First-principles data

We ran hybrid HSE06, at 300 K with vibrations on rhombohedral B2 O6 V1 Zr1 (R-3) and found that its HSE06 volume at 300 K including vibrational effects is 10.24 Å³/atom.
We ran first-order quasi-harmonic phonons in HSE06 (with r2SCAN's k-mesh correction) on Be2SiO4 (R-3) and found that its HSE06 volume at 300 K including vibrational effects is 8.89 Å³/atom and its fraction of the positive contribution to thermal expansion canceled by modes with negative Grüneisen parameters at 300 K (HSE06) is 4 %. Experiment gives it a volume of 8.82 Å³/atom (diffraction).
When rhombohedral O4 Si1 Zn2 (R-3) is calculated with first-order quasi-harmonic phonons in HSE06 (with r2SCAN's k-mesh correction), the HSE06 volume at 300 K including vibrational effects is 12.61 Å³/atom and the fraction of the positive contribution to thermal expansion canceled by modes with negative Grüneisen parameters at 300 K (HSE06) is 59 %. As measured, it has a volume of 12.46 Å³/atom (diffraction).
When cubic B6 Mg4 O13 (I-43m) is calculated with first-order quasi-harmonic phonons in HSE06 (with r2SCAN's k-mesh correction), the HSE06 volume at 300 K including vibrational effects is 9.17 Å³/atom and the fraction of the positive contribution to thermal expansion canceled by modes with negative Grüneisen parameters at 300 K (HSE06) is 12 %.
When monoclinic Be1 O8 Si2 Zn3 (C2) is calculated with first-order quasi-harmonic phonons in HSE06 (with r2SCAN's k-mesh correction), the HSE06 volume at 300 K including vibrational effects is 10.62 Å³/atom and the fraction of the positive contribution to thermal expansion canceled by modes with negative Grüneisen parameters at 300 K (HSE06) is 14 %.
When Zn4P6N12S (I-43m) is calculated with first-order quasi-harmonic phonons in HSE06 (with r2SCAN's k-mesh correction), the HSE06 volume at 300 K including vibrational effects is 12.03 Å³/atom and the fraction of the positive contribution to thermal expansion canceled by modes with negative Grüneisen parameters at 300 K (HSE06) is 0.00 %.
When LaCoTeO6 (P6322) is calculated with first-order quasi-harmonic phonons in HSE06 (with r2SCAN's k-mesh correction), the HSE06 volume at 300 K including vibrational effects is 12.90 Å³/atom and the fraction of the positive contribution to thermal expansion canceled by modes with negative Grüneisen parameters at 300 K (HSE06) is 3 %.
When cubic P6 Pd20 Pm3 (Fm-3m) is calculated with first-order quasi-harmonic phonons in HSE06 (with r2SCAN's k-mesh correction), the HSE06 volume at 300 K including vibrational effects is 15.97 Å³/atom and the fraction of the positive contribution to thermal expansion canceled by modes with negative Grüneisen parameters at 300 K (HSE06) is 0.00 %.
We ran first-order quasi-harmonic phonons in HSE06 (with r2SCAN's k-mesh correction) on TaBO4 (I41/amd) and found that its HSE06 volume at 300 K including vibrational effects is 8.87 Å³/atom, its fraction of the positive contribution to thermal expansion canceled by modes with negative Grüneisen parameters at 300 K (HSE06) is 5 %, its linear thermal expansion coefficient along the a axis at 300 K (HSE06) is 3.2 ppm/°C, its HSE06 α_b at 300 K is 3.2 ppm/°C, its c-axis CTE (HSE06, 300 K) is 2.5 ppm/°C and its minimum linear thermal expansion coefficient over all directions at 300 K (HSE06) is 2.5 ppm/°C. When TaBO4 (I41/amd) is measured, the volume is 8.82 Å³/atom (diffraction).
We ran first-order quasi-harmonic phonons in HSE06 (with r2SCAN's k-mesh correction) on rhombohedral Ga1 N4 P1 Si1 (R-3) and found that its HSE06 volume at 300 K including vibrational effects is 10.83 Å³/atom, its fraction of the positive contribution to thermal expansion canceled by modes with negative Grüneisen parameters at 300 K (HSE06) is 11 %, its linear thermal expansion coefficient along the a axis at 300 K (HSE06) is 0.9 ppm/°C, its HSE06 α_b at 300 K is 0.9 ppm/°C, its c-axis CTE (HSE06, 300 K) is 2.4 ppm/°C and its minimum linear thermal expansion coefficient over all directions at 300 K (HSE06) is 0.9 ppm/°C.
We ran first-order quasi-harmonic phonons in HSE06 (with r2SCAN's k-mesh correction) on orthorhombic Ca1 O6 Pt3 (Cmmm) and found that its HSE06 volume at 300 K including vibrational effects is 11.80 Å³/atom and its fraction of the positive contribution to thermal expansion canceled by modes with negative Grüneisen parameters at 300 K (HSE06) is 2 %.
When AlSb (F-43m) is calculated with first-order quasi-harmonic phonons in HSE06 (with r2SCAN's k-mesh correction), the HSE06 volume at 300 K including vibrational effects is 29.58 Å³/atom and the fraction of the positive contribution to thermal expansion canceled by modes with negative Grüneisen parameters at 300 K (HSE06) is 30 %. Experiment gives it a volume of 28.86 Å³/atom (diffraction).
When monoclinic Al2 Hf3 Nb2 Zr1 (Pm) is calculated with first-order quasi-harmonic phonons in HSE06 (with r2SCAN's k-mesh correction), the HSE06 volume at 300 K including vibrational effects is 19.67 Å³/atom and the fraction of the positive contribution to thermal expansion canceled by modes with negative Grüneisen parameters at 300 K (HSE06) is 0.00 %.
When rhombohedral B2 Be1 O4 (R-3) is calculated with first-order quasi-harmonic phonons in HSE06 (with r2SCAN's k-mesh correction), the HSE06 volume at 300 K including vibrational effects is 7.14 Å³/atom and the fraction of the positive contribution to thermal expansion canceled by modes with negative Grüneisen parameters at 300 K (HSE06) is 0.00 %.
When monoclinic Al2 Dy2 Ni1 O11 Sr4 (C2/m) is calculated with first-order quasi-harmonic phonons in HSE06 (with r2SCAN's k-mesh correction), the HSE06 volume at 300 K including vibrational effects is 12.64 Å³/atom and the fraction of the positive contribution to thermal expansion canceled by modes with negative Grüneisen parameters at 300 K (HSE06) is 0.00 %.
When AlSbO4 (Cmmm) is calculated with first-order quasi-harmonic phonons in HSE06 (with r2SCAN's k-mesh correction), the HSE06 volume at 300 K including vibrational effects is 10.24 Å³/atom and the fraction of the positive contribution to thermal expansion canceled by modes with negative Grüneisen parameters at 300 K (HSE06) is 2 %.
We ran first-order quasi-harmonic phonons in HSE06 (with r2SCAN's k-mesh correction) on cubic Ga4 N12 P4 Si3 (P-43n) and found that its HSE06 volume at 300 K including vibrational effects is 12.16 Å³/atom, its fraction of the positive contribution to thermal expansion canceled by modes with negative Grüneisen parameters at 300 K (HSE06) is 8 %, its linear thermal expansion coefficient along the a axis at 300 K (HSE06) is 2.1 ppm/°C, its HSE06 α_b at 300 K is 2.1 ppm/°C, its c-axis CTE (HSE06, 300 K) is 2.1 ppm/°C and its minimum linear thermal expansion coefficient over all directions at 300 K (HSE06) is 2.1 ppm/°C.
We ran first-order quasi-harmonic phonons in HSE06 (with r2SCAN's k-mesh correction) on beta-B2O3 (Cmc21) and found that its HSE06 volume at 300 K including vibrational effects is 7.54 Å³/atom and its fraction of the positive contribution to thermal expansion canceled by modes with negative Grüneisen parameters at 300 K (HSE06) is 0.00 %. Experiment gives B2O3 (P3121) a volume of 9.05 Å³/atom (diffraction).